Calculations on the neutral $\mathrm{V_{Fe}}$ defect in cubic LaFe$_4$P$_{12}$ in Im-3 (34-atom cell, from the pure elements) with PBEsol yield a ΔE$_f$ of 4.11 eV.
With PBEsol, we obtain for the (110) surface of LaVN2F2 in Imma (5.3 Å film) an electron affinity (EA) of 3.76 eV.
With r²SCAN+rVV10, we obtain for the $\mathrm{Pb_{In}}$ defect (site 2 of 3) in rhombohedral ordered In$_{0.6}$Ga$_{0.2}$Al$_{0.2}$Sb in R3m (1 in 12) (remark: doubtful: it includes the strain energy of another functional's geometry) an energy of substitution of 1.11 eV.
With PBE0@PBE, we obtain for orthorhombic ZrSnO$_4$ in Pmma a computed VBM–CBM gap of 5.42 eV.
Calculations on an atomically thin sheet of TaWTeS$_3$ with r²SCAN yield an avg. NN distance r$_{NN}$ of 2.475 Å, a thickness d from the bottommost to the topmost atom of 3.477 Å, an a of 3.362 Å, a lattice constant b of 5.815 Å, a S–neighbour distance averaged over the 3 closest atoms of 2.442 Å and a Te–neighbour distance averaged over the 3 closest atoms of 2.760 Å.
With PBEsol, we obtain for the orthorhombic TiB(0 1 0) surface in Pnma (7.6 Å film) a surface energy σ of 3.48 J/m2.
With PBEsol, we obtain for triclinic SnSi$_2$S$_2$O$_4$ in P1 a mean nearest-neighbour (NN) separation for sulfur of 2.142 Å.
Calculations on Ti3TaSi8 in Amm2 with r²SCAN yield a density of states within about 0.4 eV of the Fermi energy of 0.320 states/eV per atom.
Calculations on the orthorhombic SrNiO$_2$(0 0 1) surface in Cmcm (7.4 Å film) with r²SCAN yield a maximum spin magnetic moment on a single atom of 1.365 μ_B.
With PBE, we obtain for cubic TlCl in Fm-3m an a of 6.526 Å. When TlCl (Fm-3m) is measured, a = 6.3 Å (film).
With rev-vdW-DF2, we obtain for Fe2SSe in P4mm a mean atomic volume of 17.0 Å³ per atom.
With HSE06, we obtain for an atomically thin sheet of InSb$_3$Se$_4$TeS (remark: doubtful) an ionization potential of 5.47 eV.
With PBEsol, we obtain for a (10-10)-oriented film of Ta$_2$GaC (about 8 Å thick (on the ordered crystal's own axes), with In for the outermost Ga) an E$_{vac}$ − E$_F$ of 4.26 eV.
With PBE, we obtain for the tetragonal LaAu$_2$Si$_2$(1 0 0) surface in I4/mmm (8.8 Å film) an avg. NN distance r$_{NN}$ of 2.630 Å, a slab thickness d between the centres of the outermost atoms of 6.729 Å and a minimum distance between any two atoms of 2.386 Å.
Calculations on an atomically thin sheet of monoclinic MoSTe in Cm (2 layers) with PBE yield a computed lowest direct band-gap energy E$_{dir}$ of 0.949 eV.
Calculations on the hexagonal NaSnN(11-20) surface in P6$_3$mc (5.0 Å film) with LDA yield a computed lowest direct band-gap energy E$_{dir}$ of 0.383 eV.
Calculations on monoclinic ordered Sn$_{0.5}$Si$_{0.5}$O$_2$ in C2 with MACE-MPA-0 (machine-learned potential) yield a mean atomic volume of 18.6 Å³ per atom.
With r²SCAN+D3(BJ), we obtain for a neutral Hg interstitial in montroydite (HgO) in Pnma (32-atom cell) a largest host-atom relaxation distance of 0.743 Å.
Calculations on an atomically thin sheet of monoclinic Sb$_3$GaSe$_4$Te$_2$ in Cm (1 layer) with r²SCAN+D3(BJ) (remark: doubtful) yield an electron affinity (EA) of 4.54 eV.
With PBEsol, we obtain for the neutral $\mathrm{V_{Au}}$ defect in C15 Au$_2$Pb (24-atom cell) a computed energy gap between occupied and unoccupied states of 0.000 eV.
Calculations on the $\mathrm{Cl_{O}}$ defect (next to 4 Y) in trigonal Y$_3$ScO$_6$ in P3m1 (1 in 18) with PBEsol yield an a of 3.573 Å, a unit-cell parameter c of 12.86 Å, an average nearest-neighbor distance at the 4-coordinate dopant site of 2.872 Å and a change in cell volume per atom of 12.60 %.
Calculations on the neutral $\mathrm{V_{Sb}}$ defect (site 6 of 8) in monoclinic ordered In$_{0.375}$Ga$_{0.625}$Sb in Pm (32-atom cell) with HSE06 yield a maximum spin magnetic moment on a single atom of 0.079 μ_B.
Calculations on P substituting for Sb in Au5Sb in R32 (1 in 4) with PBEsol yield an a of 5.146 Å, a unit-cell parameter c of 14.04 Å, an average nearest-neighbor distance at the 12-coordinate dopant site of 2.936 Å and a change in cell volume per atom of -1.326 %.
With PBEsol, we obtain for a (11-20)-oriented film of ordered In$_{0.5}$Ga$_{0.5}$Sb (about 9 Å thick, with P for the outermost Sb) an avg. NN distance r$_{NN}$ of 2.541 Å, a thickness d from the bottommost to the topmost atom of 6.780 Å and a distance from a substituent to the closest unsubstituted atom of the slab of 2.311 Å.